{"formula": "Fe4O5", "sg": "Cmcm", "xc": "rev-vdW-DF2", "spin moment of Fe [μB]": 3.43, "spin moment of O [μB]": 0.20}
{"formula": "iron(III) oxychloride (FeOCl)", "sg": "Pmmn", "xc": "B3LYP", "remark": "it relaxed far from the starting structure", "spin moment of Fe [μB]": 3.87}
{"formula": "Fe4PrP12", "sg": "Im-3", "xc": "rev-vdW-DF2", "remark": "4f moments left out", "spin moment of Fe [μB]": 0.00}
{"formula": "FeK2Ge3Se8", "sg": "P21", "xc": "PBE+U", "spin moment of Fe [μB]": 3.45}
{"formula": "Fe2BP3O12", "sg": "P63/m", "xc": "vdW-DF3-opt2", "spin moment of Fe [μB]": 3.74}
{"formula": "Ba2BiFeS5", "sg": "Pnma", "observed": "ordered moment 3.78 μB (orthorhombic Pnma, for Fe, neutron powder diffraction)", "xc": "PBE0", "spin moment of Fe [μB]": 3.68}
{"formula": "SrM (SrFe12O19)", "sg": "P63/mmc", "xc": "revPBE+D3", "remark": "D3 may have made this false", "spin moment of Fe [μB]": 3.58, "spin moment of O [μB]": 0.40}
{"formula": "Fe4LaSb12", "sg": "Im-3", "xc": "r²SCAN+rVV10", "spin moment of Fe [μB]": 1.04}
{"formula": "kamiokite (Mo3Fe2O8)", "observed": "ordered moment 4.6 μB (for Fe, 4.2 K, neutron powder diffraction)", "xc": "PBE+U", "spin moment of Fe [μB]": 3.43, "spin moment of Mo [μB]": 1.13}
{"formula": "calcite-type iron(II) carbonate", "observed": "ordered moment 5 μB (calcite type, for Fe, neutron diffraction)", "xc": "AM05", "spin moment of Fe [μB]": 3.39}
{"formula": "iron thiophosphate (FePS3)", "sg": "C2/m", "observed": "ordered moment 4.52 μB (monoclinic layered, single crystal, for Fe, 2 K, single-crystal neutron diffraction)", "xc": "r²SCAN+rVV10", "spin moment of Fe [μB]": 3.43}
{"formula": "ferberite (FeWO4)", "sg": "P2/c", "case": "on the r2SCAN+U structure", "observed": "ordered moment 4.75 μB (for Fe, 30 K, neutron powder diffraction)", "xc": "PBEsol with its own U and V", "spin moment of Fe [μB]": 3.45}
{"formula": "NdFeO3", "sg": "Pnma", "observed": "ordered moment 4.6 μB (orthorhombic perovskite, for Fe, neutron diffraction)", "xc": "r²SCAN0", "remark": "4f moments left out", "spin moment of Fe [μB]": 4.06}
{"formula": "strontium iron arsenide (SrFe2As2)", "sg": "I4/mmm", "observed": "ordered moment 0.94 μB (for Fe)", "xc": "DFT-LDA", "spin moment of Fe [μB]": 0.00}
{"formula": "D03 triiron silicide", "observed": "ordered moment 2.2 μB (DO3, for Fe, Fe [B] site, 8 Fe neighbours)", "xc": "hybrid DFT (HSE06)", "spin moment of Fe [μB]": 3.00}
{"formula": "barium hexaferrite (BaM)", "observed": "ordered moment 4.27 μB (single crystal, for Fe, 4 K, single-crystal neutron diffraction)", "xc": "HSEsol", "spin moment of Fe [μB]": 3.97, "spin moment of O [μB]": 0.39}
{"formula": "almandine garnet Al2Fe3Si3O12", "xc": "B3LYP", "spin moment of Fe [μB]": 3.55}
{"formula": "rubidium iron molybdate (RbFeMo2O8)", "sg": "P-3m1", "observed": "RbFeMo2O8 (P-3): ordered moment 3.9 μB (for Fe, 2 K, neutron diffraction)", "xc": "vdW-DF2", "spin moment of Fe [μB]": 3.79}
{"formula": "thulium orthoferrite (TmFeO3)", "sg": "Pnma", "xc": "RPBE", "remark": "4f moments left out", "spin moment of Fe [μB]": 3.60}
{"formula": "lanthanum orthoferrite (LaFeO3)", "case": "using the r2SCAN+U-optimized structure", "observed": "ordered moment 4.6 μB (for Fe)", "xc": "r²SCAN with its own U and V", "spin moment of Fe [μB]": 4.00}
{"formula": "chalcopyrite FeAgSe2", "xc": "r²SCAN0", "spin moment of Fe [μB]": 3.86}
{"formula": "CuAl2-type iron hemiboride", "observed": "ordered moment 1.9 μB (tetragonal CuAl2-type, for Fe)", "xc": "AM05", "spin moment of Fe [μB]": 1.60}
{"formula": "cementite (triiron carbide)", "xc": "optB86b-vdW", "spin moment of Fe [μB]": 1.82}
{"formula": "L12 Pt3Fe", "sg": "Pm-3m", "observed": "ordered moment 3.3 μB (Cu3Au type, for Fe, atomically ordered, neutron diffraction)", "xc": "r²SCAN+rVV10", "spin moment of Fe [μB]": 3.60, "spin moment of Pt [μB]": 0.16}